DFT results

rhombohedral Zr3SeS5 in R3 (+0.5% (0001) biaxial strain) was studied in rVV10, where its lowest zone-centre optic mode frequency (negative when imaginary) equals 58.89 cm^-1.
Within DFT (r2SCAN), trigonal CdPbSTe in P3m1 is found to have a harmonic average of the effective mass of holes over crystal directions of 0.455 m_e.
Within hybrid DFT (HSE06), In2GaAl2P5 in R3m (at 1 GPa) is found to have a theoretical energy band gap of 1.91 eV.
orthorhombic Pt2YCa in Amm2 was studied in hybrid DFT (HSE06) (remark: doubtful: it includes the strain energy of another functional's geometry), where its heat of formation equals -1.15 eV atom⁻¹.
Within DFT (PBEsol), monoclinic OsRbCsO2F4 in Cm (-3% (001) biaxial strain) is found to have a lowest zone-centre optic mode frequency (negative when imaginary) of 50.16 cm^-1.
Within r2SCAN+SOC, c-Zr3N4 in I-43d (+2% biaxial strain in the (001) plane) is found to have an elastic strain energy of 9.483 meV per atom and a mean in-plane stress σ_∥ (positive = tensile) of 6.307 GPa.
Experimentally, unstrained SiO2 (P42/mnm) has an optical gap of 8.75 eV (single crystal, 290 K, optical absorption threshold). Within HSE12s, moganite (SiO2) in C2/c (+3% (100) biaxial strain) (remark: doubtful) is found to have a theoretical direct gap E_g,dir of 8.223 eV, an elastic strain energy of 4.448 meV per atom and a mean in-plane stress σ_∥ (positive = tensile) of 2.022 GPa.
orthorhombic Al9TaTi2 in Fmmm was studied in EAM (force field) (remark: doubtful: it relaxed to a cell whose proportions differ from the given one's by over 8%; without LO-TO splitting), where its top zone-centre optical mode equals 298 cm^-1.